crystal, space group, case, functional, remark, result, experimental value
beta-NaFeO2-type zinc germanium dinitride, -, -, G0W0 from r2SCAN (with r2SCAN's spin-orbit coupling added), -, computed spin-orbit-corrected G0W0 minimum direct gap 3.45 eV; computed offset of the smallest direct gap above the band gap in G0W0 with SOC 0.00 eV, -
In2Te, "P-3m1, no. 164", nitrogen interstitial defect, r2SCAN, -, E_b of one added N atom -0.88 eV; relaxation volume of one N interstitial 12.5 Å³; change in total magnetization of the cell upon insertion of one N atom 0.00 μ_B, -
Cu3In2GaSe6, C2, -, r2SCAN, -, density 5.65 g cm⁻³; energy relative to competing phases 4 meV per atom; E_coh 3.43 eV/atom, -
Bi4Pb5, "C2/m, no. 12", (20-1) face, r2SCAN+rVV10, -, work function Φ 3.91 eV, -
AgBa6P2, "P-31m, no. 162", -, r2SCAN, -, formation enthalpy -0.72 eV/atom, -
SrGeSe2, Pmc21, -, r2SCAN+rVV10, -, volume per atom 25.8 Å³ per atom, -
La3Te2S, P-3m1, -, r2SCAN, -, formation enthalpy -2.01 eV/atom, -
AgCdGaSe3, "Cm, no. 8", -, r2SCAN+rVV10, -, incompressibility 57 GPa, -
CoNiPt2, "P4/mmm, no. 123", -, r2SCAN, -, "largest atomic magnetic moment 2.19 μ_B; net magnetization 0.82 T; absolute value of the spin polarization at E_F 68 %; lowest energy among non-FM spin configurations, referenced to FM 34 meV per magnetic atom", -
AlIr2Zn, "P4/mmm, no. 123", (001) face, r2SCAN, -, surface energy γ 2.38 J/m2, -
IrLaO4, "P2_1/c, no. 14", -, r2SCAN, -, volume per atom 13.8 Å³ per atom, -
CuHgIS, "Pna2_1, no. 33", -, HSE06, -, computed bandgap 1.75 eV, -
AlLiSe4Zn2, "I-42m, no. 121", -, r2SCAN, -, density 4.37 g cm⁻³; energy relative to competing phases 6 meV per atom; E_coh 3.33 eV/atom, -
YCl, R-3m, -, r2SCAN, the magnetic order is undecided, "largest atomic magnetic moment 0.27 μ_B; net magnetization 0.17 T; absolute value of the spin polarization at E_F 80 %; lowest energy among non-FM spin configurations, referenced to FM 1 meV per magnetic atom", -
AuBi2, "Pa-3, no. 205", -, HSE06 with spin-orbit coupling, -, HSE06 energy gap without minus with spin-orbit interaction 0.00 eV, -
BiSc3S6, C2/c, -, r2SCAN+rVV10, -, effective mass of electrons 0.89 mₑ, -
Gd2W2O9, P21/c, -, r2SCAN+U, the magnetic order is undecided, net spin moment 0.00 μB/atom, -
Ti10CuSn6, P-31m, -, r2SCAN, -, formation enthalpy -0.37 eV/atom, -
LiO4SiV, "Cmcm, no. 63", -, r2SCAN+U, -, energy to create one oxygen vacancy on a crystal facet 5.34 eV, -
ScZrNi2Sn2, R3m, "(10-14) surface, no spin", r2SCAN, -, surface energy γ 1.61 J/m2, -
Au3Pb2, "Fdd2, no. 43", (111) face, r2SCAN+rVV10, -, surface energy γ 0.80 J/m2, -
Hf2InN, P63/mmc, dilute Si solute, r2SCAN, -, heat of solution of silicon on the nitrogen sublattice 0.36 eV; ΔH_sol(Si on N site) at saturation 2.09 eV; relaxation volume of Si on the N site 17.1 Å³, -
BaCu2GeSe4, "P3_121, no. 152", -, an optimally tuned hybrid with spin-orbit coupling, -, computed bandgap 1.95 eV, band gap = 1.88 eV (powder)
C4Ga4Sn, "P6_3mc, no. 186", -, r2SCAN, -, formation enthalpy 0.56 eV/atom, -
Au3BaLi2, "P6/mmm, no. 191", (11-21) face, r2SCAN+rVV10, -, work function Φ 2.93 eV, -
Ca3Si2O6(OH)2·2H2O, "Cc, no. 9", -, r2SCAN+rVV10, -, density 2.70 g cm⁻³; energy relative to competing phases -6 meV per atom; E_coh 5.19 eV/atom, "density = 2.647 g/cm³ (afwillite, powder)"
CoNi3Si8, Pm-3m, "(111) surface, no spin", RPBE, -, work function Φ 4.64 eV, -
CuFNbO3, "P-1, no. 2", -, r2SCAN, -, elongation of the Wulff polyhedron 1.43; degree of flatness of the equilibrium particle shape 1.233; largest {hkl} Wulff area fraction 31 %; Wulff-averaged surface energy 0.70 J/m2; formation energy E_f of 5 nm NPs -2.220 eV/atom; Wulff shape sphericity Ψ 0.87, -
ScSbSe, P4/nmm, -, r2SCAN, -, net spin moment 0.00 μB/atom, -
CrF4Sr, "I4/mcm, no. 140", -, HSE06, -, computed bandgap 4.30 eV, -
cubic antiperovskite Ca3NSb, -, -, r2SCAN, -, formation enthalpy -1.30 eV/atom, -
Cl2FN3Sr6, "P-3m1, no. 164", -, HSE06, -, computed bandgap 2.79 eV, -